At the PBE level, ordered Cd0.5Zn0.5S (P3m1, No. 156) shows a lowest optical phonon at the zone centre (negative if imaginary) of 53.13 cm⁻¹ and a mean electronic relative permittivity of 6.034. According to PBE+U, ilmenite cobalt titanium trioxide has a theoretical band gap of 2.0 eV. In experiments on it, the band gap is 2.28 eV. At the PBE level, Na2O (sodium monoxide) (Fm-3m, No. 225) shows a lowest optical phonon at the zone centre (negative if imaginary) of 231.1 cm⁻¹, a mean electronic relative permittivity of 3.244, a long-wavelength refractive index (mean over directions) of 1.801 and a birefringence (extraordinary less ordinary index) of 0.000. According to r2SCAN, HFeSe2 (P-1, No. 2) has a theoretical band gap of 0.0 eV. According to SevenNet-l3i5 (machine-learned potential), CoSi (cobalt monosilicide) (F-43m, No. 216) has a volume of 17 Å³ per atom. At the PBE+U level, FeVRb2F8 (P2/c, No. 13) shows a largest spin moment on one atom of 4.420 μB. At the MACE-MPA-0 (machine-learned potential) level, Ga2B3P5 (Imm2) shows a bulk modulus of 102 GPa. According to PBEsol, Zr2PbBaO6 (Amm2, No. 38) ((100) biaxial strain, ε = -3%) has a longest distance from O to its first shell of neighbours of 2.381 Å and a strain normal to the (100) plane of 1.824 %. At the PBEsol level, Ni2PdPtGe4 (Pm, No. 6) (uniaxial [010] strain of -3.6%, laterally clamped) shows a theoretical band gap of 0.0 eV. At the rev-vdW-DF2 level, Pb2SnO3 (P21/m) (-2.4% uniaxial strain along [100]) shows a hole mass (harmonic mean over directions) of 1.335 m_e, an energy relative to the unstrained cell of 1.083 meV/atom and a uniaxial stress, positive in tension of -0.513 GPa. At the PBE level, Sn2Mn5ScC2 (I4/mmm, No. 139) shows a net magnetic moment of 1.4 μB per atom. According to PBE, hexagonal yttrium sesquioxide (P-3m1, No. 164) ((0001) biaxial strain, ε = -0.5%) has a theoretical band gap of 4.2 eV. Experiment gives unstrained Y2O3 (bixbyite, Ia-3) a band gap of 5.5 eV.